Computed values

B1WC run on C7H5P [Pc] finished: calculated Eg = 3.93 eV
r2SCAN run on In3Rh [P4_2/mnm] finished: calculated Eg = 0.00 eV
MS1 run on Co3RuNbTa [R3m] finished: calculated Eg = 0.00 eV
AM05 run on CdBa2As2 [Ibam], using the Ba2MgAs2 cell parameters finished: calculated Eg = 0.71 eV
HLE17 run on wolframite-type InVO4 [P2/c], +2.4% biaxial strain in the (001) plane, other dimensions held finished: calculated Eg = 1.61 eV
WC run on Rh [R-3m] finished: calculated Eg = 0.00 eV [measured: Rh (Fm-3m): band gap = 0 eV (a metal, no gap)]
SCAN run on Sn3Ag2CuY3 [P-62m] finished: calculated Eg = 0.00 eV
HSE06 run on YCuS2 [Pnma] finished: calculated Eg = 2.77 eV
M06-2X run on SiGe5N8 [Pm] finished: calculated Eg = 7.49 eV
HSE06 run on Ti3ZrBi2P2 [P3m1], P3m1 order with 27% unlike pairs finished: calculated Eg = 0.00 eV
r²SCAN-L run on AuIn3Sr4N4 [I4mm], (001) biaxial strain, ε = +1.5% finished: calculated Eg = 0.00 eV
r²SCAN+SOC run on Ga2Zn4La [Cmmm], external pressure of 20 GPa finished: calculated Eg = 0.00 eV